First-principles data

Crystal, Space group, System, Method, V/N [Å^3/atom], measured
GaAl4N2As3, R3m, +1.5% biaxial strain in the (0001) plane, AM05, 17.9, -
LuIr4Au, F-43m, -, mBEEF, 16.2, -
BeZnSe2, Pmn21, -, r²SCAN, 19.8, -
L12 Ag3Mg, Pm-3m, -, HSE06, 17.9, volume 17.34 Å³/atom (diffraction)
HfPdAgSi2, I-4m2, -, PET-OMat-S (machine-learned potential), 16.3, -
Na3H2F, Immm, at 1.5 GPa, MACE-MPA-0 (machine-learned potential), 13.0, -
Y3Zn2CdIn6, C2/m, -, MACE-MPA-0 (machine-learned potential), 23.7, -
AgCuF6, R-3, +1.2% biaxial strain in the (11-20) plane, HSE06, 13.2, -
Au2CuSbSe4, I-42m, at 0.5 GPa, r2SCAN+SOC, 25.2, -
Sr2AuAs, R-3m, -, PET-MAD-S 1.6 (machine-learned potential), 32.6, -
MgO2, Pa-3, -, r²SCAN, 9.4, -
InBSb2, P-4m2, -1.6% uniaxial strain along [001], r²SCAN, 25.8, -
In2Al2As3Bi, Amm2, -, PBEsol, 27.5, -
ZrCo3Al2, P4/mmm, -, r2SCAN+rVV10, 12.7, -
NbSO, Pm, -, r2SCAN+D3(BJ), 16.7, -
HgZnTe2, I-42d, at 4.5 GPa, r²SCAN, 29.2, -
Tl2CdZnF6, P4/mmm, -1.2% biaxial strain in the (001) plane, r2SCAN+SOC, 15.4, -
KReCl6, R-3, -, r2SCAN+D3(BJ)-ATM, 25.3, -
chalcopyrite copper indium disulfide, I-42d, +2% biaxial strain in the (001) plane, HSE06, 21.8, unstrained CuInS2 (I-42d): volume 21.22 Å³/atom (diffraction)
Hf3TaO, Pm-3m, -, HISS+SOC, 17.4, -
TaFePtPd, I-4m2, -, PET-OMat-S (machine-learned potential), 14.9, -
Ir2Al3, P-3m1, -, MACE-MPA-0 (machine-learned potential), 15.9, -
HfAgGa, Amm2, -, HSE03, 18.1, -
InGa3AsSb3, R3m, -1.5% biaxial strain in the (0001) plane, r²SCAN, 28.2, -